{"formula": "K3NaCr2O8", "sg": "#164", "case": "uniaxial [0001] strain of -2%", "xc": "DFT-PBE", "remark": "without LO-TO splitting", "top optical phonon [cm-1]": 966, "experiment": "unstrained K3NaCr2O8 (P-3m1): highest zone-centre phonon = 943.5 cm⁻¹ (powder, 297 K, infrared absorption)"}
{"formula": "GaS", "case": "sheet, biaxial strain ε_∥ = +4.8%", "xc": "DFT (r2SCAN)", "energy relative to the unstrained cell [meV/atom]": 41.70, "mean in-plane stress, positive in tension [N/m]": 4.574}
{"formula": "ordered TiSi0.5Ge0.5", "sg": "#51", "case": "+1.5% (100) biaxial strain", "xc": "DFT-PBEsol", "density of states within about 0.2 eV of the Fermi level [states/eV per atom]": 0.459, "energy relative to the unstrained cell [meV/atom]": 1.476, "mean in-plane stress, positive in tension [GPa]": 1.516}
{"formula": "BaSrPb2O6", "sg": "Cmmm", "xc": "hybrid DFT (HSE06)", "calculated band gap [eV]": 0.48}
{"formula": "CoPd3Si8", "sg": "#47", "xc": "DFT-PBEsol", "calculated band gap [eV]": 0.00}
{"formula": "CdBi2Se4", "case": "sheet, lattice fixed to that of PbBi2Se4", "xc": "DFT-PBEsol", "ionization energy [eV]": 5.80}
{"formula": "TeMoO6", "sg": "#127", "case": "at p = 20 GPa", "xc": "DFT (r2SCAN)", "calculated smallest direct gap [eV]": 1.079}
{"formula": "AlB2N2P", "sg": "P3m1", "xc": "PW91", "mean electron mass [m_e]": 0.53}
{"formula": "C7Si", "sg": "#156", "xc": "DFT-PBE", "bulk modulus [GPa]": 333}
{"formula": "A15 V3Pb", "sg": "Pm-3n", "xc": "DFT-PBE", "density of states within about 0.2 eV of the Fermi level [states/eV per atom]": 1.378}
{"formula": "TaVN2", "sg": "#123", "case": "at p = 2.5 GPa", "xc": "PW91", "density of states within about 0.2 eV of the Fermi level [states/eV per atom]": 0.728, "mean Fermi velocity [10⁵ m/s]": 4.857}
{"formula": "pyrite-type HInO2", "case": "starting from the P213 structure", "xc": "DFT (LDA)", "calculated smallest direct gap [eV]": 1.891, "experiment": "HInO2 (Pmn21): optical gap = 3.7 eV (at an unstated temperature, by diffuse reflectance, on a powder)"}
{"formula": "Ti3P-type Ta3Si", "xc": "DFT (r2SCAN)", "density of states within about 0.4 eV of the Fermi level [states/eV per atom]": 0.542}
{"formula": "Ba6AgIn", "sg": "#187", "xc": "MACE-MPA-0 (machine-learned potential)", "remark": "without LO-TO splitting", "top optical phonon [cm-1]": 86}
{"formula": "GaAlO3", "sg": "#160", "case": "+1.6% (11-20) biaxial strain", "xc": "TASK", "hole mass (harmonic mean over directions) [m_e]": 0.933}
{"formula": "Fe3Pt4Ni5", "sg": "#47", "case": "uniaxial [001] strain of -1.2%", "xc": "DFT-PBEsol", "density of states within about 0.4 eV of the Fermi level [states/eV per atom]": 0.952, "spin polarisation near the Fermi level [%]": -49.61, "largest spin moment on one atom [μB]": 2.993, "energy relative to the unstrained cell [meV/atom]": 1.094, "uniaxial stress, positive in tension [GPa]": -2.272}
{"formula": "Cu3Ni", "sg": "#139", "case": "uniaxial [100] strain of +1%", "xc": "DFT-PBEsol", "volume [Å³/atom]": 11.1}
{"formula": "Zn3InAlO6", "sg": "#160", "xc": "DFT (r2SCAN)", "mean electron mass [m_e]": 0.23}
{"formula": "W2NbCN2", "sg": "#6", "xc": "rVV10", "volume [Å³/atom]": 11.6}
{"formula": "HgZn2Se3", "sg": "#71", "case": "at p = 2.5 GPa", "xc": "DFT-PBEsol", "volume [Å³/atom]": 19.3}
{"formula": "Sr2ScNbO6", "sg": "#25", "xc": "rSCAN", "mean electron mass [m_e]": 0.98}
{"formula": "ordered InP0.875As0.125", "sg": "#8", "xc": "DFT (r2SCAN)", "lattice constant a [Å]": 14.53, "lattice constant b [Å]": 8.386, "lattice constant c [Å]": 7.262, "density [g/cm³]": 4.819, "mean distance to the nearest neighbour [Å]": 2.560, "β of the conventional cell [°]": 109.5}
{"formula": "KNi2In9", "sg": "#191", "xc": "DFT-PBEsol", "lattice constant a [Å]": 8.697, "lattice constant c [Å]": 4.305, "density [g/cm³]": 7.005, "mean distance to the nearest neighbour [Å]": 2.791, "shortest distance from K to its first shell of neighbours [Å]": 3.813, "longest distance from K to its first shell of neighbours [Å]": 4.349, "experiment": "a = 8.791, c = 4.238 Å (293 K, diffraction)"}
{"formula": "Sr5Bi3", "sg": "#193", "case": "uniaxial [1-100] strain of +2.25%", "xc": "PET-OMAD-S (machine-learned potential)", "energy relative to the unstrained cell [meV/atom]": 3.362, "uniaxial stress, positive in tension [GPa]": 1.236}
{"formula": "WGeO4", "sg": "R-3m", "xc": "DFT (r2SCAN)", "volume [Å³/atom]": 27.7}
{"formula": "K3Bi", "sg": "#225", "case": "at p = 2 GPa", "xc": "WC", "mean electron mass [m_e]": 0.09}
{"formula": "ordered AlP0.5As0.5", "sg": "#115", "case": "uniaxial [110] strain of +2%", "xc": "DFT-PBE", "energy relative to the unstrained cell [meV/atom]": 2.209, "uniaxial stress, positive in tension [GPa]": 1.645}
{"formula": "BaSrPt2O6", "sg": "#187", "case": "at p = 7.5 GPa", "xc": "WC", "calculated band gap [eV]": 1.61}
{"formula": "CaCdZn10", "sg": "#191", "xc": "DFT (r2SCAN)", "volume [Å³/atom]": 16.8}
{"formula": "Sn3PO4F3", "sg": "#146", "case": "-0.5% (0001) biaxial strain", "xc": "DFT-PBE", "remark": "doubtful", "hole mass (harmonic mean over directions) [m_e]": 3.765}
{"formula": "Pb3Sn", "sg": "#115", "xc": "DFT (LDA)", "density of states within about 0.2 eV of the Fermi level [states/eV per atom]": 0.228}
{"formula": "AlB5N6", "sg": "R32", "case": "+1% biaxial strain in the (0001) plane", "xc": "GFN1-xTB (tight binding)", "mean electron mass [m_e]": 1.25}